DFT results

With PBEsol, we obtain for zinc-blende GaAs (remark: without LO-TO splitting) a highest optical phonon frequency at Γ of 263 cm-1. Measurements on it find a highest zone-centre phonon of 269 cm⁻¹ (far-infrared ellipsometry).

Calculations on L12 PtNi3 (under 8 GPa pressure) with LDA (remark: without LO-TO splitting) yield a highest optical phonon frequency at Γ of 293 cm-1.

With PBEsol, we obtain for InAgCu2 in No. 164 (remark: without LO-TO splitting) a highest optical phonon frequency at Γ of 214 cm-1.

With Tersoff (force field), we obtain for GeSi2 in No. 164 ((0001) plane strained biaxially by +2.4%) (remark: without LO-TO splitting) a highest optical phonon frequency at Γ of 507 cm-1.

With PET-OMat-S (machine-learned potential), we obtain for ZnO in No. 216 ((111) plane strained biaxially by -1.5%) (remark: without LO-TO splitting) a highest optical phonon frequency at Γ of 378 cm-1. As measured, unstrained ZnO (P63mc) has a highest zone-centre phonon of 551.7 cm⁻¹ (single crystal, 10 K, inelastic neutron scattering).

Calculations on NiPtAl3 in No. 156 with SevenNet-l3i5 (machine-learned potential) (remark: without LO-TO splitting) yield a highest optical phonon frequency at Γ of 357 cm-1.

Calculations on La2TiRuO6 in No. 123 with PBEsol (remark: without LO-TO splitting) yield a highest optical phonon frequency at Γ of 780 cm-1.

With PBEsol, we obtain for ZrGeO4 in No. 125 (remark: without LO-TO splitting) a highest optical phonon frequency at Γ of 776 cm-1. When ZrGeO4 (I41/a) is measured, the highest zone-centre phonon is 802 cm⁻¹ (powder, Raman spectroscopy).

With PBEsol, we obtain for SnSi2O6 in C2/c (-0.5% biaxial strain in the (100) plane) (remark: without LO-TO splitting) a highest optical phonon frequency at Γ of 1103 cm-1.

With SevenNet-l3i5 (machine-learned potential), we obtain for inverse perovskite Ti3AlN (remark: without LO-TO splitting) a highest optical phonon frequency at Γ of 508 cm-1.

Calculations on Hf3SSe5 in P3m1 (at 4 GPa) with PBE+D3(BJ) (remark: without LO-TO splitting) yield a highest optical phonon frequency at Γ of 318 cm-1.

With PBEsol, we obtain for ordered Ge0.375Si0.625 in No. 25 ((001) plane strained biaxially by +3%) (remark: without LO-TO splitting) a highest optical phonon frequency at Γ of 451 cm-1.

Calculations on HfMoN in No. 156 with PET-OMAD-S (machine-learned potential) (remark: without LO-TO splitting) yield a highest optical phonon frequency at Γ of 572 cm-1.

With PBEsol, we obtain for ordered Ga0.5Al0.5P in No. 115 (remark: without LO-TO splitting) a highest optical phonon frequency at Γ of 434 cm-1.

Calculations on Y2Ga3Al3N8 in No. 6 with PET-OMAD-S (machine-learned potential) (remark: without LO-TO splitting) yield a highest optical phonon frequency at Γ of 846 cm-1.

With MACE-MPA-0 (machine-learned potential), we obtain for half-Heusler LuNiSb ((111) plane strained biaxially by +1.2%) (remark: without LO-TO splitting) a highest optical phonon frequency at Γ of 184 cm-1.

With SevenNet-l3i5 (machine-learned potential), we obtain for PbPtCl6 in No. 166 (remark: doubtful: it relaxed to a cell whose proportions differ from the given one's by over 8%; without LO-TO splitting) a highest optical phonon frequency at Γ of 320 cm-1.

Calculations on W2S3Te in Imm2 with MACE-MPA-0+D3(BJ) (machine-learned potential) (remark: without LO-TO splitting) yield a highest optical phonon frequency at Γ of 424 cm-1.

With PET-MAD-S 1.6 (machine-learned potential), we obtain for TaSi in No. 65 (remark: without LO-TO splitting) a highest optical phonon frequency at Γ of 397 cm-1.

With GFN1-xTB (tight binding), we obtain for Pb3MgSe4 in R-3m (remark: without LO-TO splitting) a highest optical phonon frequency at Γ of 210 cm-1.

With PBEsol, we obtain for CsLiNiF6 in No. 216 (remark: without LO-TO splitting) a highest optical phonon frequency at Γ of 634 cm-1.

Calculations on a 2D form of Pt2OTe with LDA (remark: without LO-TO splitting) yield a highest optical phonon frequency at Γ of 370 cm-1.

Calculations on BaAu2Se2 in No. 139 with PBE (remark: without LO-TO splitting) yield a highest optical phonon frequency at Γ of 139 cm-1.

With PET-MAD-S 1.6 (machine-learned potential), we obtain for As3Se2S in P-3m1 (remark: without LO-TO splitting) a highest optical phonon frequency at Γ of 199 cm-1.